r²SCAN predicts that a neutral O vacancy defect in CaLa<sub>4</sub>O<sub>13</sub>Si<sub>3</sub> in No. 173 (in the oxygen-rich limit) has a ΔE<sub>f</sub> of 6.13 eV.

r²SCAN gives C<sub>3</sub>Mn<sub>2</sub>Sc<sub>2</sub> in No. 12 an average volume per atom of 11.8 Å³/atom.

r2SCAN+rVV10 gives BrISn in No. 62 a magnetic moment of 0.00 μB per atom.

GGA-PBEsol gives CaCuPt in No. 74 a volumetric mass density of 9.67 g/cm^3, a formation energy with respect to competing phases of -33 meV/atom and a density of states at the Fermi energy of 0.27 per eV per atom.

HSE06 predicts that ordered Cs<sub>1.875</sub>K<sub>0.125</sub>TaI<sub>6</sub> in No. 216 has a computed VBM–CBM gap of 1.00 eV.

r2SCAN+rVV10 predicts that Ca2Sb2O7 in Fd-3m has a volumetric mass density of 5.27 g/cm^3, a formation energy with respect to competing phases of 25 meV/atom and a cohesive energy of the solid of 5.12 eV/atom.

r²SCAN predicts that La<sub>31</sub>Ti in No. 221 (spin polarization neglected) has a volumetric mass density of 6.27 g/cm^3, a cohesive energy of the solid of 3.91 eV/atom and a density of states at the Fermi energy of 1.795 per eV per atom.

a search for surface states (r2SCAN) gives cubic BSb (face: (1 1 0)) a computed total in-gap energy width of surface states of 0.63 eV, a computed intrusion of filled surface bands into the bulk gap of 0.00 eV and a computed extent of unoccupied surface states into the band gap of 0.63 eV.

r²SCAN predicts that the (111) face of Ir<sub>2</sub>La<sub>3</sub>O<sub>10</sub> in No. 12 has a work function Φ of 5.24 eV.

a hydrogen-like model (on r2SCAN's band mass) predicts that Mg at an interstitial site in bixbyite In<sub>2</sub>O<sub>3</sub> (remark: a hydrogen-like estimate) has a donor level below the CBM (DD-RSH-CAM) of 0.03 eV and a deepest defect level from the nearest band edge (DD-RSH-CAM) of 0.10 eV.

r²SCAN predicts that the (0001) face of Ni<sub>3</sub>O<sub>6</sub>Te in No. 146 has an E<sub>surf</sub> of 0.95 J/m^2.

GGA-PBEsol gives the (010) surface of NbRe in Cmmm an E<sub>surf</sub> of 2.90 J/m^2.

r²SCAN gives the (110) face of Al<sub>2</sub>GeS in No. 122 (remark: on (110), nearest to Al and Ge) a DFT-r2SCAN reaction barrier for H<sub>2</sub> dissociation from the adsorbed molecular precursor of 0.28 eV, a dissociative adsorption barrier of gas-phase H<sub>2</sub> (r2SCAN) of 0.219 eV and a r2SCAN TS energy for H<sub>2</sub> dissociation relative to the gas-phase molecule and clean surface of 0.22 eV.

r²SCAN gives the (113) face of Fe<sub>4</sub>Mn in No. 69 an E<sub>surf</sub> of 2.26 J/m^2.

r²SCAN gives the (11-20) surface of La3Mn2Sb3O14 in R-3m (remark: may be polar) an E<sub>surf</sub> of 1.06 J/m^2.

r²SCAN gives Co at an interstitial site in Ni<sub>2</sub>Si<sub>2</sub>Zr in No. 139 a binding energy of a single interstitial Co atom of -2.29 eV, a V(host + one Co atom) − V(host) of 14.1 Å^3 and a Δμ<sub>tot</sub> of the cell upon incorporation of a single Co atom of 0.00 Bohr magnetons.

r²SCAN gives the (110) surface of ScTi2Co3 in P4/mmm a work function Φ of 4.10 eV.

HSE06 predicts that Ag<sub>2</sub>BeS<sub>4</sub>Si in No. 82 has a computed smallest direct gap of 3.56 eV.

HSE06 gives Cu<sub>3</sub>S<sub>2</sub>Se<sub>2</sub>V in No. 35 a computed smallest direct gap of 2.20 eV, a volumetric mass density of 4.48 g/cm^3 and a formation energy with respect to competing phases of -1 meV/atom.

r²SCAN predicts that Nb4GaC2 in Cmcm has an elongation of the Wulff shape of 1.05, a flatness of the Wulff construction of 1.05, an area fraction of the dominant facet family in the Wulff shape of 48.1 %, a mean specific surface energy of the Wulff polyhedron of 2.31 J/m^2, a formation energy at a particle size of 5 nm of -0.330 eV/atom and an ECS sphericity of 0.91.

r²SCAN predicts that NTaZr in No. 129 has a volumetric mass density of 11.14 g/cm^3, a formation energy with respect to competing phases of 13 meV/atom, a cohesive energy of the solid of 7.44 eV/atom and a density of states at the Fermi energy of 0.59 per eV per atom.

r²SCAN gives Cs<sub>7</sub>RbMg<sub>4</sub>(SeO<sub>4</sub>)<sub>8</sub>·24H<sub>2</sub>O in No. 1 a ΔH<sub>f</sub> of -1.28 eV/atom.

r²SCAN predicts that Al<sub>2</sub>As<sub>2</sub>Sr in No. 194 has a shear modulus of 43 GPa and a Young's modulus (Y) of 104 GPa.

HSE06 predicts that Ba2NdV3O11 in P21/c (remark: 4f levels left out) has a computed smallest direct gap of 5.23 eV.

r²SCAN predicts that the (023) face of GeO<sub>5</sub>Sc<sub>2</sub> in No. 15 has an E<sub>surf</sub> of 1.17 J/m^2.

r2SCAN, of the electrons alone, at long wavelengths gives Cu<sub>2</sub>O<sub>2</sub>Sr in No. 141 a refractive index of 2.358 and an optical anisotropy Δn of 0.070.

r²SCAN gives the (100) face of AlScZn<sub>11</sub> in No. 44 an E<sub>surf</sub> of 1.04 J/m^2.

r²SCAN gives the (02-21) face of Nb<sub>3</sub>W<sub>5</sub> in No. 166 a work function Φ of 3.63 eV.

HSE06 predicts that AgNb<sub>4</sub>O<sub>32</sub>P<sub>8</sub>Rb<sub>3</sub> in No. 1 has a magnetic moment of 0.00 μB per atom.

r²SCAN predicts that Mn<sub>6</sub>Sn<sub>6</sub>Zr in No. 191 has an average volume per atom of 18.8 Å³/atom.

r2SCAN+U gives brannerite-type MnV2O6 in C2/m a computed smallest direct gap of 1.44 eV. As measured, it has a smallest direct gap of 1.44 eV (powder, diffuse reflectance).

HSE06 predicts that La<sub>17</sub>O<sub>36</sub>Sc<sub>6</sub>Tm in No. 1 (remark: 4f levels left out) has a computed VBM–CBM gap of 5.62 eV.